Calculated properties

## scandium monosulfide in #187
SOGGA results
density of states within about 0.2 eV of the Fermi level: 1.305 states/eV per atom
mean Fermi velocity: 2.303 10⁵ m/s

## cubic Laves phase ZrCo2, under uniaxial strain of +0.8% in the [001] direction
r²SCAN results
density of states within about 0.2 eV of the Fermi level: 1.216 states/eV per atom
Drude plasma energy (mean over directions): 3.886 eV
Drude plasma energy (in the basal plane): 3.876 eV
Drude plasma energy (along c): 3.907 eV
resistivity times mean free path, ρλ (mean over directions): 8.381 10⁻¹⁶ Ω m²
resistivity times mean free path, ρλ (in the basal plane): 8.468 10⁻¹⁶ Ω m²

## YbMn2Sb2 in #164
HSE06 results
remark: not the ground state
density of states within about 0.2 eV of the Fermi level: 0.059 states/eV per atom
spin polarisation near the Fermi level: -35.36 %
largest spin moment on one atom: 4.566 μB
experimental value: ordered moment = 3.6 μB (trigonal CaAl2Si2-type, for Mn, neutron diffraction)

## TiPdTe4 in #164, with the lattice vectors of PtPdTe4
WC results
remark: doubtful: the average over energy may be far from the value at the Fermi level itself, and can even change the other way
density of states within about 0.2 eV of the Fermi level: 0.616 states/eV per atom

## MgCdHgSnO4 in Cm
mBEEF results
density of states within about 0.2 eV of the Fermi level: 0.090 states/eV per atom

## La2PdCu in #38
MS1 results
density of states within about 0.2 eV of the Fermi level: 0.919 states/eV per atom
mean Fermi velocity: 3.525 10⁵ m/s

## Y2TeS in R3m
GGA-PBEsol results
density of states within about 0.2 eV of the Fermi level: 0.176 states/eV per atom
mean Fermi velocity: 3.348 10⁵ m/s

## Au6InSn in #187
GGA-PBEsol results
density of states within about 0.2 eV of the Fermi level: 0.338 states/eV per atom

## Ca2PdCuP2 in #187
GGA-PBEsol results
density of states within about 0.2 eV of the Fermi level: 0.232 states/eV per atom
shear modulus (Hill average): 40.78 GPa
Young's modulus (Hill average): 105.5 GPa
elastic constant C11: 178.9 GPa
elastic constant C12: 102.6 GPa
elastic constant C13: 37.75 GPa

## Mn5Os in #65
GGA-PBEsol results
remark: doubtful
density of states within about 0.2 eV of the Fermi level: 1.207 states/eV per atom
spin polarisation near the Fermi level: -2.95 %
shear modulus (Hill average): 131.2 GPa
Young's modulus (Hill average): 316.7 GPa
largest spin moment on one atom: 1.511 μB
Poisson's ratio (Hill average): 0.207

## Zr5TiSn2 in #139
LDA (VWN) results
density of states within about 0.2 eV of the Fermi level: 1.338 states/eV per atom

## Sr2Fe2OS2Cl2 in #139, under uniaxial strain of +1% in the [001] direction
v2-sregTM results
density of states within about 0.2 eV of the Fermi level: 0.462 states/eV per atom
spin polarisation near the Fermi level: -46.84 %
largest spin moment on one atom: 3.506 μB

## LaIrGe2Sn in #107
LDA results
density of states within about 0.2 eV of the Fermi level: 0.358 states/eV per atom

## CaZnGa2 in #63
GGA-PBEsol results
density of states within about 0.2 eV of the Fermi level: 0.356 states/eV per atom
shear modulus (Hill average): 29.85 GPa
Young's modulus (Hill average): 76.47 GPa
Poisson's ratio (Hill average): 0.281
longitudinal speed of sound in a polycrystal: 4.257 km/s
transverse speed of sound in a polycrystal: 2.349 km/s

## Zr4AgGa in #97, uniaxial [100] strain of -2.4%, laterally clamped
HISS results
density of states within about 0.2 eV of the Fermi level: 0.726 states/eV per atom

## C54 TiSi2 in Fddd, -0.8% biaxial strain in the (100) plane
HSEsol results
density of states within about 0.2 eV of the Fermi level: 0.277 states/eV per atom